| Crystal | Space group | System | Functional | Computed min. direct gap [eV] | observed |
|---|---|---|---|---|---|
| BaAgBiSe3 | P21/m | (010) surface, 8.5 Å film | HSE06 | 2.117 | - |
| BeZn$_4$S$_5$ | I$\bar{4}$m2, no. 119 | (1 0 0) surface, 5.6 Å thick | HSE06 | 3.683 | - |
| Cs$_2$BaCd$_2$O$_4$ | C2/m, no. 12 | - | rVV10 | 1.417 | - |
| Sb$_3$AsS$_6$ | P2$_1$/m, no. 11 | - | r2SCAN+D3(BJ) | 0.557 | - |
| Na$_2$TiTeO$_6$ | R$\bar{3}$, no. 148 | - | HISS | 4.623 | - |
| MgScGa | - | slab cut parallel to the (110) plane, ~9 Å thick | BEEF-vdW | 0.177 | - |
| Sb$_2$SeTe$_2$ | P2$_1$/m, no. 11 | 2D sheet, 3L | rVV10 | 0.319 | bulk Sb2SeTe2 (R-3m): band gap = 0.34 eV (296 K, optical transmission) |
| Pb6S2SeTe3 | C2/m | - | LDA | 0.485 | - |